[PBEsol] Ba1 O9 Sn2 Sr2 Ti1 [#156]: formation energy per atom = -2.61 eV atom⁻¹
[HSE06+D3(BJ)] Ge2SSe3 [Cm], -3.6% biaxial strain in the (001) plane: softest optical mode frequency at q = 0 (negative if unstable) = 70.91 cm^-1
[HSE06+D3(BJ)] Cu1 O3 Si1 [#51] (remark: not the ground state): average volume per atom = 11.2 Å^3/atom [experimental value: Cu1 O3 Si1 (R-3): volume 15.50 Å³/atom (diffraction)]
[rev-vdW-DF2] Pt2Pd3 [I4/mmm], +1.5% biaxial strain in the (110) plane: electronic density of states near the Fermi level (within about 0.2 eV) = 1.935 states/eV per atom
[PBEsol] Lu2Ag2Se3S [Cm], at 2 GPa (remark: without LO-TO splitting): ω_max(Γ) = 292 cm^-1
[r2SCAN+D3(BJ)-ATM] Fr2 H3 Rb1 [#139]: average volume per atom = 31.3 Å^3/atom
[HSE06] Co1 Ge2 Ni4 Pd1 Pt2 Si2 [#107]: v_L (polycrystal) = 5.317 km/s, isotropic aggregate V_S = 2.597 km/s, Debye temperature derived from elastic moduli = 373.8 K
[PBEsol] VCu5 [Cmmm] (remark: not the ground state): v_L (polycrystal) = 5.218 km/s, isotropic aggregate V_S = 2.531 km/s, Debye temperature derived from elastic moduli = 371.6 K
[PBEsol] Cs1 Ga1 Ge1 S3 Se1 [#1] (remark: without LO-TO splitting): ω_max(Γ) = 373 cm^-1
[HSE06] Ir1 P1 S1 [#198], +2.4% uniaxial deformation along [001]: softest optical mode frequency at q = 0 (negative if unstable) = 139.5 cm^-1
[HSE06] Be1 Mg2 S3 [#9], sheared by +1.5% between the [010] and [001] axes: theoretical minimum direct band gap = 4.631 eV
[rev-vdW-DF2] Sb2Se2Te [R-3m], -3% uniaxial strain along [0001]: ΔE vs. the undeformed cell = 2.845 meV/atom, uniaxial stress σ (positive in tension) = -1.047 GPa